Simulation summary

* In2S (space group #157): r²SCAN+rVV10 volume 24.7 Å³/atom
* CoCa6N5 (space group #193): r2SCAN volume 16.9 Å³/atom
* Ti2NiMgO6 (space group #146): r²SCAN+U volume 10.2 Å³/atom
* WVO4 (space group #109): r²SCAN+U volume 10.9 Å³/atom
* SrHfSi3O9 (space group P-6c2): r2SCAN volume 13.6 Å³/atom
* Sn5Te6 (space group #166): r²SCAN+rVV10 volume 31.8 Å³/atom
* Cu2Ag3F7 (space group #139): r2SCAN volume 13.0 Å³/atom
* BaUS3 (space group Pnma): r²SCAN+rVV10 volume 28.1 Å³/atom [observed: volume 27.70 Å³/atom (100 K, diffraction)]
* rocksalt RbF: r2SCAN volume 22.4 Å³/atom [observed: volume 22.43 Å³/atom (diffraction)]
* Sc3AsTe3 (space group P63/m): r²SCAN+rVV10 volume 30.2 Å³/atom
* CuMg2F6 (space group P42/mnm): r2SCAN volume 10.9 Å³/atom
* Sr2Ba3Si2N6 (space group #15): r2SCAN volume 18.2 Å³/atom
* Al2MgSiN4 (space group #121): r2SCAN volume 10.5 Å³/atom
* RhSbSe4 (space group #12): r²SCAN+rVV10 volume 23.6 Å³/atom
* CdCuAgGeSe4 (space group #82): r²SCAN+rVV10 volume 24.3 Å³/atom
* Na4TeO5 (space group #2): r2SCAN volume 12.1 Å³/atom [observed: volume 11.88 Å³/atom (diffraction)]